crystal, symmetry, functional, V/N [Å³ per atom], measured
LaSb2, Cmce, PET-OMAD-S (machine-learned potential), 29, -
Lu2AlGaB8, Amm2, DFT (PBEsol), 10, -
NbIrSi, Pnma, PET-OMAD-S (machine-learned potential), 15, volume 14.76 Å³/atom (diffraction)
Sn2S3Se, Cm, r²SCAN+D3(BJ), 24, -
Ta10NbV, C2/m, PET-OMAD-S (machine-learned potential), 17, -
Y2OTe2, P-6m2, SevenNet-0 (machine-learned potential), 28, -
Hg2SSe, P6_3mc, DFT (PBE), 29, -
Nb2N3, P-3m1, DFT (PBEsol), 10, -
wurtzite CuCl, -, PET-OMAD-S+D3(BJ) (machine-learned potential), 18, volume 21.25 Å³/atom (diffraction)
zincblende AlAs, F-43m, DFT (PBEsol), 23, volume 22.67 Å³/atom (diffraction)
In2AsSb, P-4m2, DFT (PBE), 33, -
ZrTi2, P6/mmm, EAM (force field), 20, -
BaWO4, I4_1/amd, DFT (r2SCAN), 19, -
KBrF6, R-3, DFT (PBEsol), 15, -
GeSi2N4, P2_1/m, DFT (PBEsol), 11, -
HgCdTe2, P-4m2, DFT (PBEsol), 34, -
PdRu3, Pm-3m, MACE-MPA-0 (machine-learned potential), 14, -
MnCoSb4, P2/m, DFT (PBEsol), 20, -
TiNi, P4/mmm, MEAM (force field), 13, TiNi (P21/m): volume 13.64 Å³/atom (diffraction)
HfZrNbN3, I4mm, DFT (PBEsol), 11, -
Ru3Rh, Pm-3m, PET-OMAD-S (machine-learned potential), 13, -
NaCl-type BaSe, -, DFT (r2SCAN), 37, volume 35.94 Å³/atom (diffraction)
Nb4CN2, I-4m2, DFT (PBEsol), 12, -
SnGe2Si9, Cm, DFT (r2SCAN), 22, -
Be5Hf, P6/mmm, DFT-LDA, 10, -
rutile WO2, -, DFT (PBEsol), 11, WO2 (P21/c): volume 11.09 Å³/atom (diffraction)
CoCuAl, F-43m, DFT (PBEsol), 14, -
Li2F, P-3m1, SevenNet-0 (machine-learned potential), 13, -
wurtzite ZnSe, P63mc, DFT (r2SCAN), 23, volume 22.39 Å³/atom (diffraction)
PdCoOSe, R3m, DFT (PBE), 14, -
epsilon-Ag3Sn, Pmmn, DFT (PBEsol), 18, volume 18.49 Å³/atom (diffraction)
WMoGeSi3, Amm2, DFT (PBE), 14, -